We ran r2SCAN on substitutional Al on the Ti site in D019 Ti3In (#194) (sublattice concentration 1/18) and found that its lattice constant a is 5.915 Å, its lattice constant c is 4.769 Å, its mean distance from the doped site to its 12 nearest neighbours is 2.933 Å and its change in volume per atom is -0.222 %.
We ran r²SCAN+D4 on the (110) surface of BaCaAu2 (P4/mmm) (8.0 Å film) and found that its work function is 2.54 eV.
We ran BEEF-vdW on cubic MgRuCoSi (110) (#216) (12.3 Å thick) and found that its work function is 4.44 eV.
When tetragonal K2NaSbO4 (#82) is calculated with HSE06 (remark: doubtful: it includes the strain energy of another functional's geometry), the formation energy is -1.60 eV/atom.
When cubic CrIrAl2 (110) (#225) (8.5 Å thick) is calculated with PBEsol, the density of states within about 0.2 eV of the Fermi level is 0.376 states/eV per atom, the spin polarisation near the Fermi level is 21.30 % and the largest spin moment on one atom is 3.182 μB.
When tetragonal LaPt3Sb (#107) is calculated with PBEsol, the formation energy is -0.78 eV/atom.
When hexagonal TaNi (#194) is calculated with LDA, the density of states within about 0.4 eV of the Fermi level is 1.113 states/eV per atom.
We ran HSE06 on In4Ga2As3Sb3 (P1) and found that its theoretical gap between filled and empty levels is 0.159 eV.
We ran revTPSS on cubic ZrV4Mo (#216) and found that its density of states within about 0.4 eV of the Fermi level is 1.312 states/eV per atom.
We ran PBEsol on TlTaF6 (Fm-3m) and found that its volume is 26.0 Å³/atom.
When substitutional Ta on the Ge site in lithium niobate-type ZnGeO3 (sublattice concentration 1/8) is calculated with r²SCAN+D3(BJ)-ATM, the substitution energy is -2.51 eV.
When orthorhombic La4Zn4SiGe3 (#44) is calculated with LDA (remark: doubtful: it includes the strain energy of another functional's geometry), the energy of mixing from LaZnSi and LaZnGe in the P63/mmc structure is -0.204 meV/atom.
When L10 NiFe (P4/mmm) is calculated with HSE06, the net magnetic moment is 1.81 μB/atom. Experiment gives Fe0.5Ni0.5 (alloy, Fm-3m) a saturation moment per atom of 1.65 μB (magnetisation).
We ran PBEsol on substitutional Si on the Ge site in tetragonal spinel GeCu2O4 (sublattice concentration 1/4) (remark: doubtful: it relaxed to a cell whose proportions differ from the given one's by over 8%) and found that its net spin moment of the cell is 0.000 μB and its largest spin moment on one atom is 0.566 μB.
When V substituting for Si (site 2 of 2) in SiO2 (C2/c) (1 in 18) is calculated with MS1, the net spin moment of the cell is 1 μB and the largest spin moment on one atom is 0.940 μB.
When substitutional In on the W site (6-fold site) in monoclinic W5Si3 (#15) (sublattice concentration 1/20) is calculated with r²SCAN+SOC, the density of states within about 0.4 eV of the Fermi level is 0.549 states/eV per atom.
When rhombohedral CuGaSi2O6 (#146) is calculated with PBEsol, the formation energy is -2.10 eV/atom.
We ran rev-vdW-DF2 on a neutral Sn-on-La antisite defect (next to 2 La, 2 Pd and 5 Sn) in orthorhombic La4PdSn3 (#25) (32-atom cell, μ_i = μ_i(pure element)) (remark: doubtful: it includes the strain energy of another functional's geometry) and found that its formation energy is 1.76 eV.
When the (001) surface of Ba2NiO4 (I4/mmm) (19.3 Å film) is calculated with HISS, the work function is 4.40 eV.
When orthorhombic HfCo6Ga5 (010) (#65) (12.2 Å thick) is calculated with PBEsol (remark: doubtful), the density of states within about 0.2 eV of the Fermi level is 0.617 states/eV per atom.
We ran r2SCAN on a neutral Mg-on-Cu antisite defect (site 4 of 4) in monoclinic Mg3YCu8 (#8) (simulation box of 36 atoms) and found that its mean outward shift of the defect site's first shell of neighbours is 0.067 Å and its largest shift of a host atom is 0.086 Å.
We ran r²SCAN+rVV10 on substitutional Pt on the Ag site (site 3 of 5) in trigonal Ag5In3 (#156) (sublattice concentration 1/20) and found that its density of states within about 0.4 eV of the Fermi level is 0.327 states/eV per atom.
When tetragonal Ti2Pd2Ni2InAl (#115) is calculated with optB88-vdW, the density of states within about 0.4 eV of the Fermi level is 0.788 states/eV per atom.
When monoclinic Sb3AsTe3 (#6) is calculated with optB88-vdW (remark: doubtful: it includes the strain energy of another functional's geometry), the formation energy is -0.05 eV/atom.
When the (100) surface of MgZr2In (I4/mmm) (10.9 Å film) is calculated with HSE06, the theoretical band gap is 0.00 eV.
When monoclinic Ti2Pt2S5O3 (#8) is calculated with r2SCAN, the density of states within about 0.4 eV of the Fermi level is 0.152 states/eV per atom.
When tetragonal Nb2RuSi2 (#127) is calculated with PBEsol+DMFT, the largest lasting moment of a d shell in the paramagnet is 0.045 μB, the largest instantaneous moment of a d shell is 1.733 μB and the mass enhancement of the quasiparticles is 1.144.
We ran PET-OMat-S (machine-learned potential) on InGa3As2Sb2 (Cm) and found that its volume is 28.4 Å³/atom.
We ran r2SCAN on InGa3PAs3 (R3m) and found that its volume is 23.5 Å³/atom.
We ran optPBE-vdW on substitutional Ir on the Zn site (site 5 of 8) in trigonal ZnS (#156) (sublattice concentration 1/24) (remark: doubtful: differences from other cells or methods may come from unequal k-meshes, smearings or other settings) and found that its largest spin moment on one atom is 1.656 μB.
We ran rVV10 on substitutional As on the Ge site (next to 1 Ge, 1 Si and 2 Sn) in monoclinic Si3Ge2Sn (#8) (sublattice concentration 1/12) and found that its theoretical gap between filled and empty levels is 0.000 eV.
When In substituting for Cu in chalcopyrite CuAlS2 (I-42d) (1 in 8) is calculated with PBEsol, the substitution energy is 2.05 eV.